First-principles data

Task: estimate the PBEsol result for CsEuS₂ (cesium europium sulfide) in P6₃/mmc.
Answer: volume 29.3 Å³/atom

Q: What does PBEsol give for PbSi₄O₉ in C2?
A: The volume is 11.1 Å³/atom.

Task: estimate the PET-OMAD-S (machine-learned potential) result for MgSn₃S₂Se₂ in R3̄m.
Answer: volume 23.4 Å³/atom

Task: estimate the rev-vdW-DF2 result for Sn₂TiSe₆ (tin titanium selenide) in C2/m.
Answer: volume 25.4 Å³/atom

Q: What does HSE12s give for BaCaSb (barium calcium antimonide) in P4/nmm?
A: The volume is 37.5 Å³/atom.

Q: What does r2SCAN+rVV10 give for the Ta-W-Ru compound Ta₃W₂Ru in P4/mmm?
A: The volume is 16.3 Å³/atom.

Q: What does mBEEF give for YPt2In in Fm-3m?
A: The volume is 19.0 Å³/atom.

Q: What does HSE03 give for Lu₆TaO₁₂ (lutetium tantalum oxide) in R3̄?
A: The volume is 12.9 Å³/atom.

Q: What does PBEsol give for NaLiAl2Se4 in I-4?
A: The volume is 24.6 Å³/atom.

Q: What does PET-OMAD-S (machine-learned potential) give for the Nb-Cu-Ag compound Nb₈CuAg₃ in I4mm?
A: The volume is 16.9 Å³/atom.

Q: What does PBEsol give for Al₃As₂Bi in P3m1?
A: The volume is 25.6 Å³/atom.

Task: estimate the MACE-MPA-0 (machine-learned potential) result for Zr₄N₃O in Cmmm.
Answer: volume 12.4 Å³/atom

Task: estimate the rigid-ion Morse (force field) result for rutile SnO₂ in P4₂/mnm.
Answer: volume 12.0 Å³/atom
As measured, it has a volume of 11.97 Å³/atom (diffraction).

Task: estimate the BLYP result for LiMgBN₂ in I4̄m2.
Answer: volume 13.4 Å³/atom

Q: What does PBEsol give for the Mn-Ir compound MnIr₃ in P4/mmm (remark: not the ground state)?
A: The volume is 13.4 Å³/atom.

Task: estimate the EAM (force field) result for delta-Pd₂Al₃ (biaxial ε∥ = +2%, (112̄0) plane).
Answer: volume 17.4 Å³/atom

Q: What does GFN1-xTB (tight binding) give for In2Ga3As4Sb in R3m?
A: The volume is 25.9 Å³/atom.

Q: What does r2SCAN give for ordered YSc₀.₅In₀.₅N₂ in Cmmm (under uniaxial strain of -3% in the [010] direction)?
A: The volume is 13.3 Å³/atom.

Q: What does r2SCAN give for ordered Mg₀.₅Hg₀.₅O in R3̄m (under an applied pressure of 4 GPa)?
A: The volume is 12.9 Å³/atom.

Task: estimate the r2SCAN result for LaOBr in P4/nmm.
Answer: volume 21.9 Å³/atom
Experiment gives it a volume of 21.31 Å³/atom (diffraction).

Q: What does r2SCAN give for 4H-ZnS (under uniaxial strain of +2% in the [112̄0] direction)?
A: The volume is 19.7 Å³/atom.
In the lab, unstrained ZnS (4-layer polytype, P63mc) shows a volume of 19.81 Å³/atom (diffraction).

Task: estimate the r2SCAN result for beta-Si₃N₄ (under an applied pressure of 3 GPa).
Answer: volume 10.3 Å³/atom
In the lab, Si3N4 (P63/m) at ambient pressure shows a volume of 10.40 Å³/atom (295 K, diffraction).

Task: estimate the r2SCAN result for Hg3S2Se in P63mc.
Answer: volume 27.2 Å³/atom

Q: What does optPBE-vdW give for ordered Zr₀.₅Ti₁.₅ZnN in Pm?
A: The volume is 14.1 Å³/atom.

Task: estimate the r2SCAN result for the La-Al compound LaAl in P6₃/mmc.
Answer: volume 26.6 Å³/atom

Task: estimate the LDA result for the Ir-Zn compound Ir₃Zn in I4/mmm.
Answer: volume 13.7 Å³/atom

Task: estimate the vdW-DF2 result for NaBaLaWO6 in F-43m.
Answer: volume 16.7 Å³/atom

Q: What does LDA give for VNi3 in Fmmm?
A: The volume is 10.5 Å³/atom.
Experimentally, VNi3 (I4/mmm) has a volume of 11.31 Å³/atom (diffraction).

Task: estimate the LDA result for Zn₂PN₃ in Cmc2₁.
Answer: volume 10.1 Å³/atom

Task: estimate the PET-OMat-S (machine-learned potential) result for Ta₂ZrN₃ (tantalum zirconium nitride) in P6̄2c.
Answer: volume 12.1 Å³/atom

Task: estimate the LDA+SOC result for SrCaSb in I4/mmm (at 6 GPa).
Answer: volume 28.1 Å³/atom

Task: estimate the r2SCAN result for ordered W₀.₂₅Mo₀.₇₅ in C2/m.
Answer: volume 15.7 Å³/atom